Computed values

1. Rb2NaZn2H5C4O14 [P21/c]: r²SCAN density ρ 3.21 g/cc, decomposition energy (negative if stable) -7 meV per atom, cohesive energy per atom 4.68 eV atom⁻¹
2. Zr7HfBa8O24 [I4/mmm, #139]: r²SCAN atomic volume 14.8 Å^3/atom
3. InNi2Ti2 [P4_2/mnm, #136]: r²SCAN atomic volume 14.7 Å^3/atom
4. Ni2Mg3Si2 [Pbcm, #57]: r²SCAN density ρ 3.77 g/cc, decomposition energy (negative if stable) -8 meV per atom, cohesive energy per atom 3.78 eV atom⁻¹, DOS at the Fermi level 0.26 per eV per atom
5. Ti2Ca3O7 [I4/mmm, #139]: HSE06 computed Eg 3.43 eV [lab value: Ti2Ca3O7 (Cmc21): band gap 3.94 eV (single crystal, 300 K, optical absorption)]
6. SnPd2Ca2 [C2/c, #15]: r²SCAN atomic volume 22.8 Å^3/atom
7. boron subarsenide (B6As) [R-3m, #166], (20-25) surface: r2SCAN+rVV10 surface energy per unit area 3.16 J/m2
8. Hg3CdS4 [I-42m], (102) surface: r2SCAN+rVV10 surface energy per unit area 0.42 J/m2
9. ZrZnCl6 [P-31c, #163]: r2SCAN+rVV10 density ρ 3.09 g/cc, decomposition energy (negative if stable) 8 meV per atom, cohesive energy per atom 3.82 eV atom⁻¹
10. CuLa2Si2 [C2/m, #12]: r²SCAN shear modulus μ 39 GPa, elastic modulus (E) 99 GPa
11. RhVAs [Pnma, #62]: r²SCAN density ρ 8.62 g/cc, decomposition energy (negative if stable) -49 meV per atom, cohesive energy per atom 4.95 eV atom⁻¹
12. lutetium orthotantalate (LuTaO4) [P2/c, #13], oxygen self-interstitial: the study of a defect (r2SCAN, against HSE06's band edges) ΔHf of the defect at EF = E_VBM + Eg/2 in its most favorable growth limit 2.08 eV, energy to form the interstitial from its elemental reservoir at a mid-gap Fermi level 0.98 eV
13. SnAgK [Pnma, #62]: r2SCAN+rVV10 net magnetic moment μ 0.00 μ_B/atom
14. (001)-oriented Ga3RhY2 surface [Cm, #8]: r2SCAN+rVV10 surface energy per unit area 1.37 J/m2
15. V5C2 [C2/c, #15], neutral carbon-site vacancy: r²SCAN formation energy of a vacancy of the most electronegative species 2.88 eV, vacancy-induced change in total magnetic moment 0.00 Bohr magnetons
16. Pd7Se2 [P21/c]: r2SCAN+rVV10 net magnetic moment μ 0.00 μ_B/atom